Simulation summary

Task: estimate the r²SCAN result for BeO (P42/mnm).
Answer: mean atomic volume 7.1 Å3/atom
When BeO (P42/mnm) is measured, the volume is 6.97 Å³/atom (diffraction).

Task: estimate the r²SCAN result for ordered Sn0.5Ge0.5O2 (I-4m2) (-1.6% biaxial strain in the (001) plane).
Answer: mean atomic volume 11.9 Å3/atom

Q: What does r²SCAN give for ZnLi2SiS2Se2 (C2)?
A: The reciprocal of the direction-averaged inverse hole effective mass is 1.145 m_0.

Task: estimate the r2SCAN+SOC result for ordered Hf0.5Zr0.5Hg (P4mm).
Answer: formation energy from the elements -0.16 eV atom⁻¹

Q: What does PBEsol+DMFT give for MnCd3Te4 (P-43m) (remark: not the ground state)?
A: The calculated Eg is 1.33 eV.

Q: What does r²SCAN give for barium palladium silicide (BaPdSi2) (R-3m)?
A: The mean atomic volume is 22.6 Å3/atom.

Q: What does PET-OMAD-S+D3(BJ) (machine-learned potential) give for Ga4In2NP4As (P1) (+0.5% biaxial strain in the (100) plane)?
A: The mean atomic volume is 19.9 Å3/atom.

Q: What does PET-OMAD-S (machine-learned potential) give for Hg2Zn2Se3Te (Pm) (remark: without LO-TO splitting)?
A: The ω_max(Γ) is 207 cm-1.

Task: estimate the r2SCAN+D3(BJ)-ATM result for scandium aluminum fluoride (Sc2AlF9) (P-3m1) (-0.8% biaxial strain in the (0001) plane).
Answer: lowest zone-center optical phonon frequency (negative if imaginary) 38.23 cm-1, average electronic part of the relative permittivity 2.048, polarization-averaged long-wavelength refractive index 1.431 and optical birefringence (extraordinary minus ordinary) 0.008

Task: estimate the WC result for La2O3 (Pnma).
Answer: calculated Eg 2.39 eV
Experiment gives La2O3 (P-3m1) a band gap of 6.0 eV.

Task: estimate the GGA-PBEsol result for manganese phosphide (Mn2P) (I4/mcm).
Answer: mean atomic volume 10.5 Å3/atom
In experiments on Mn2P (P-62m), the volume is 12.26 Å³/atom (diffraction).

Task: estimate the GGA-PBEsol result for chromium aluminum carbide (Cr8Al3C) (P422).
Answer: formation energy from the elements 0.30 eV atom⁻¹